NbRu3 [P63/mmc, hexagonal] / SevenNet-0 (machine-learned potential) / cell volume per atom: 15.0 Å³/atom
Ir2Ni [Immm, orthorhombic] / DFT (LDA) / cell volume per atom: 12.6 Å³/atom
Fr3At2IBr3Cl3 [Cm, monoclinic] / DFT-r2SCAN / cell volume per atom: 40.8 Å³/atom
YAuO2 [P63/mmc, hexagonal] / DFT-r2SCAN / cell volume per atom: 16.5 Å³/atom
solid hydrogen peroxide (HO) / r2SCAN+D3(BJ) / cell volume per atom: 7.4 Å³/atom; vs observed: volume = 8.24 Å³/atom (diffraction)
FeNi4 [Immm, orthorhombic], biaxially strained by +1.5% in the (100) plane / PET-OMat-S (machine-learned potential) / cell volume per atom: 11.2 Å³/atom
CaPdGa2Ge [I4mm, tetragonal] / optB88-vdW / cell volume per atom: 20.2 Å³/atom
InAlS3 [R3m, rhombohedral] / PET-OMat-S+D3(BJ) (machine-learned potential) / cell volume per atom: 21.6 Å³/atom